PET-OMat-S+D3(BJ) (machine-learned potential) run on cesium hexachlorocerate(IV) (space group Fm-3m, no. 225) finished: incompressibility = 11 GPa
HSE12 run on AuAl3In2Se8 (space group P-4) finished: computed minimum direct energy gap = 1.988 eV, median photon energy of the optical transitions = 6.468 eV
r2SCAN+D4 run on SbGa3N2P2 (space group P3m1), on the lattice of SbAl3N2P2 finished: DOS within ~0.2 eV of EF = 0.180 states/eV per atom
DFT-LDA run on bromine (space group Cmce, no. 64) finished: mean atomic volume = 27.5 Å³ per atom; vs measured: volume 33.99 Å³/atom (250 K, diffraction)
HSE06 hybrid DFT run on Tl2MnSiTe4 (space group I-42m, no. 121) finished: mean atomic volume = 32.1 Å³ per atom
r2SCAN+D3(BJ)-ATM run on Ir7Ge3Si (space group P-6m2) finished: DOS within ~0.4 eV of EF = 0.496 states/eV per atom
HSEsol+SOC run on Nb4Ta3Mo2 (space group P-3m1, no. 164), under 8 GPa finished: computed bandgap energy = 0.00 eV
DFT (PBEsol) run on Rb2CaMgBi2 (space group P-4m2, no. 115) (remark: without LO-TO splitting) finished: highest phonon wavenumber at q = 0 (without LO–TO splitting) = 205 cm-1
rev-vdW-DF2 run on Cu2Sb2O2SSe (space group P4mm) finished: formation energy per atom = -0.73 eV/atom
MACE-MPA-0 (machine-learned potential) run on CaMgZnSi2 (space group I-4m2, no. 119) finished: mean atomic volume = 19.7 Å³ per atom
HSE06 hybrid DFT run on Cd2HgZn2Se5 (space group R3m) finished: computed bandgap energy = 1.09 eV
DFT (PBEsol) run on CrPt4PdP (space group P4/mmm, no. 123) finished: mean atomic volume = 14.7 Å³ per atom
DFT (PBEsol) run on Hf3Ni3Ge2Si (space group P-62m, no. 189) finished: DOS within ~0.2 eV of EF = 0.496 states/eV per atom
r2SCAN meta-GGA run on CaGa2Bi2 (space group P63/mmc, no. 194) finished: formation energy per atom = -0.37 eV/atom
PET-OMat-S (machine-learned potential) run on NbRu2Zn (space group Fm-3m, no. 225) finished: mean atomic volume = 14.9 Å³ per atom
WC run on Pb3MoO6 (space group C2/m, no. 12), (001) in-plane biaxial strain of -2% finished: harmonic mean of the directional hole effective masses = 0.606 m_e